Calculated properties

* Nb₂TaN₃ in C2/m, at 2.5 GPa: PET-OMAD-S (machine-learned potential) volume 10.4 Å³ per atom
* WCu₂S₂Se₂ in P2, +1.5% uniaxial strain along [010]: rev-vdW-DF2 strain energy 1.028 meV/atom
* NiFe in I41/amd: PBE volume 11.4 Å³ per atom [measured: NiFe (P4/mmm): volume = 11.49 Å³/atom (diffraction)]
* Mg2ZnO3 in P-3m1: PBEsol+D3 computed bandgap energy 3.07 eV
* CaFe2O4-type Co₂CaO₄, -1% uniaxial strain along [100]: PBEsol computed smallest valence-to-conduction band gap at the same k-point 0.392 eV
* iron oxychloride (FeOCl) in P2/c, -0.5% uniaxial strain along [100]: rev-vdW-DF2 volume 15.9 Å³ per atom [measured: unstrained FeOCl (Pmmn): volume = 16.47 Å³/atom (diffraction)]
* GeSi₅N₈ in Pm, -0.5% biaxial strain in the (010) plane: PBEsol length of lattice vector a 7.640 angstrom, unit cell dimension b 2.945 angstrom, unit-cell edge length c 7.663 angstrom, theoretical density 3.608 g/cc, average nearest-neighbor distance ⟨d_NN⟩ 1.737 angstrom, minimum first-shell coordination distance d_min of Si 1.715 angstrom
* chromium(II) bromide (CrBr₂) in P-3m1: LDA (VWN) (remark: doubtful: it includes the strain energy of another functional's geometry) energy relative to the P42/mnm phase 26.96 meV/atom
* SnTiBa₂O₆ in Fm-3m: PBEsol (remark: doubtful) hole effective mass m_h* harmonically averaged over directions 1.098 m_e
* HfTiCN in Pm, +1.6% uniaxial strain along [001], other dimensions held: r²SCAN average nearest-neighbor distance ⟨d_NN⟩ 2.190 angstrom, minimum first-shell coordination distance d_min of Hf 2.210 angstrom, maximum first-shell Hf–neighbour separation r_max 2.300 angstrom
* GaAl2As3 in P3m1, -1.2% biaxial strain in the (0001) plane: r²SCAN strain energy 3.683 meV/atom, average in-plane stress (tensile positive) -2.168 GPa
* In2GeSiO7 in Cm: HSE06 computed bandgap energy 4.01 eV